First-principles data

LaZrGe (space group P4/nmm) by r2SCAN → atomic volume 26.0 A^3/atom
MgAg2Zn (space group Imm2) by r2SCAN → atomic volume 16.6 A^3/atom [measured: MgAg2Zn (Fm-3m): volume = 16.78 Å³/atom (diffraction)]
BaLaFeO4 (space group I4mm, No. 107) by r²SCAN+U → atomic volume 14.5 A^3/atom
Ca2GeSe4 (space group Ama2) by r²SCAN+rVV10 → atomic volume 26.1 A^3/atom
Cs2SiTe2Se (space group C2/m, No. 12) by r²SCAN+rVV10 → atomic volume 41.6 A^3/atom
Ba3Ir2Zn (space group P21/c, No. 14) by r2SCAN → atomic volume 31.4 A^3/atom
AlRhO2 (space group P63/mmc, No. 194) by r2SCAN → atomic volume 10.1 A^3/atom
RbLi2(IO3)3 (space group P21/c, No. 14) by r2SCAN → atomic volume 16.2 A^3/atom [measured: volume = 16.21 Å³/atom (diffraction)]
CsTiSe2S (space group P-1, No. 2) by r²SCAN+rVV10 → atomic volume 30.2 A^3/atom
Y2IrPt3Al4 (space group P-4m2, No. 115) by r2SCAN → atomic volume 18.1 A^3/atom
NaLi2CuBr4 (space group I-42m) by r²SCAN+rVV10 → atomic volume 25.9 A^3/atom
KOsCl6 (space group C2/c, No. 15) by r²SCAN+rVV10 → atomic volume 26.9 A^3/atom
TlSO3F (space group Pnma, No. 62) by r2SCAN → atomic volume 16.2 A^3/atom
AcOF (actinium oxyfluoride) (space group R-3m, No. 166) by r2SCAN → atomic volume 17.8 A^3/atom
K3LiNp2Te6 (space group C2/m, No. 12) by r²SCAN+rVV10 → atomic volume 35.0 A^3/atom
V2RuPt8 (space group C2/m, No. 12) by r2SCAN → atomic volume 14.8 A^3/atom
TmHI2 (space group R3m, No. 160) by r²SCAN+rVV10 → atomic volume 25.6 A^3/atom
Ag5Ga2Al2 (space group C2/m, No. 12) by r2SCAN → atomic volume 17.0 A^3/atom
Pd8BiP2 (space group C2/m, No. 12) by r2SCAN → atomic volume 15.8 A^3/atom
Tl2Pb3ZrSe6 (space group C2/m) by r²SCAN+rVV10 → atomic volume 28.5 A^3/atom
BaMgAg2 (space group Pmmn) by r2SCAN → atomic volume 28.8 A^3/atom
Ti4Ir5In (space group P4/mmm, No. 123) by r2SCAN → atomic volume 15.4 A^3/atom
La8Ir3AuTe4 (space group R-3m, No. 166) by r²SCAN+rVV10 → atomic volume 30.5 A^3/atom
K2Te2O5 (potassium ditellurite) (space group P21/c, No. 14) by r2SCAN → atomic volume 18.0 A^3/atom
ordered BaBr1.5Cl0.5 (space group P-4m2, No. 115) by r²SCAN+rVV10 → atomic volume 36.2 A^3/atom
Ba2Ni4Ga3Sn (space group P-4m2, No. 115) by r2SCAN → atomic volume 19.9 A^3/atom
Ta6V7 (space group R-3m, No. 166) by r2SCAN → atomic volume 15.6 A^3/atom
RbNdSe4 (space group P4/nbm, No. 125) by r²SCAN+rVV10 → atomic volume 29.0 A^3/atom
Ca3ScGa4 (space group P4/mmm, No. 123) by r2SCAN → atomic volume 22.7 A^3/atom
La2Pd4InGa (space group P-3m1, No. 164) by r2SCAN → atomic volume 21.4 A^3/atom
CaInSb (space group Cmcm, No. 63) by r²SCAN+rVV10 → atomic volume 30.7 A^3/atom
Y4SbAs2Se (space group P2/m) by r²SCAN+rVV10 → atomic volume 25.5 A^3/atom